Calculated properties

At the HSE06@PBE level, Bi5SbSe2Te7 (space group P3m1, No. 156) (under biaxial strain of -0.5% in the (0001) plane) shows a calculated band-gap energy of 0.36 eV.

At the GGA-PBEsol level, Pt4GeSi (space group P-6m2, No. 187) (pressurized to 6 GPa) shows a mean atomic volume of 14.5 A^3/atom.

According to HSE03, GaIn3Te2Se2 (space group P3m1, No. 156) (+0.5% uniaxial strain parallel to [1-100]) has a calculated lowest direct band-gap energy E_dir of 0.632 eV.

At the GGA-PBE level, AlCuCo2 (space group Pmmm, No. 47) (keeping the Ta2CuAl lattice) shows a net magnetization of 0.70 Bohr magnetons per atom.

According to HSEsol, kyanite (Al2SiO5) (space group P-1, No. 2) (pressurized to 1.5 GPa) has a calculated lowest direct band-gap energy E_dir of 7.832 eV. In experiments on Al2SiO5 (kyanite, P-1) at ambient pressure, the band gap is 9.4 eV (300 K, normal-incidence specular reflectance).

According to LDA, SnSi5C3Ge3 (space group Pm, No. 6) (remark: doubtful: it includes the strain energy of another functional's geometry) has an E_form of 0.29 eV/atom.

At the optB88-vdW level, Pb2Si3C5 (space group P3m1, No. 156) shows a directional harmonic mean hole mass ⟨1/mh*⟩⁻¹ of 0.431 m₀.

According to PBE+D3(BJ), ZrHfSe4 (space group C2/m, No. 12) has a mean atomic volume of 24.3 A^3/atom.

At the r²SCAN level, Ga2InSb3 (space group I-4m2, No. 119) shows a lowest optical-branch frequency at the BZ center (negative for an imaginary mode) of 48.55 cm^-1.

According to GGA-PBE, Au3Co3O8 (space group R32, No. 155) (remark: doubtful) has a unit cell dimension c of 9.657 Å.

According to HSE06, GaInP2 (space group P3m1, No. 156) has a calculated band-gap energy of 1.32 eV. In experiments on GaInP2 (phase not stated), the band gap is 1.83 eV (p-type layer in tandem cell).

At the PBE+U level, VBaGe2O7 (space group Cmcm, No. 63) shows a net magnetization of 0.09 Bohr magnetons per atom.

At the PBEsol+D3(BJ) level, Mg2PI (space group R3m, No. 160) shows an effective mass of electrons of 0.18 m₀.

At the PET-MAD-S 1.6+D3(BJ) (machine-learned potential) level, Hf3S4Se2 (space group P3m1, No. 156) shows a mean atomic volume of 23.2 A^3/atom.

At the mBJ level, In3GaO6 (space group Pm, No. 6) (remark: doubtful) shows a directional harmonic mean hole mass ⟨1/mh*⟩⁻¹ of 2.012 m₀.

According to rVV10, Ni2Ge (dinickel germanide) (space group P63/mmc, No. 194) (pressurized to 20 GPa) has an average DOS within approximately ±0.2 eV of the Fermi level of 0.546 states/eV per atom.

At the HSE06 level, FeF2 (iron(II) fluoride) (space group P42/mnm, No. 136) shows a largest local spin magnetic moment μ_spin of 3.722 μB. In the lab, it shows an ordered moment of 4.05 μB (for Fe, at a low temperature).

At the WC level, NiTiSi2 (space group P4/mmm, No. 123) shows an average DOS within approximately ±0.2 eV of the Fermi level of 0.478 states/eV per atom.

According to PET-OMat-S (machine-learned potential), Sn2Si4C3Ge3 (space group Cm, No. 8) (biaxially strained by +2.4% in the (010) plane, cell otherwise fixed) has an energy relative to the unstrained structure of 13.70 meV per atom and a mean biaxial stress (tension positive) of 4.919 GPa.

According to GGA-PBE, CuNi3 (space group I4/mmm, No. 139) (+3% uniaxial strain parallel to [110]) has a mean strain normal to the load axis of -0.945 %.

At the HSE06 level, Cd2Mg5O7 (space group C2/m, No. 12) shows a calculated lowest direct band-gap energy E_dir of 4.061 eV.

At the PET-OMAD-S (machine-learned potential) level, ZnMgO2 (space group P-4m2, No. 115) (+1.5% shear, axes [100] and [001]) shows an energy relative to the unstrained structure of 0.548 meV per atom and a shearing stress of 0.983 GPa.

At the GFN1-xTB (tight binding) level, AlGa6InN8 (space group Cm, No. 8) (+1.5% uniaxial strain parallel to [100]) shows a mean atomic volume of 13.5 A^3/atom.

According to GGA-PBEsol, a nanosheet of Pb2SSe (biaxially strained in plane by +2%) (remark: doubtful) has an ionization potential of 4.56 eV.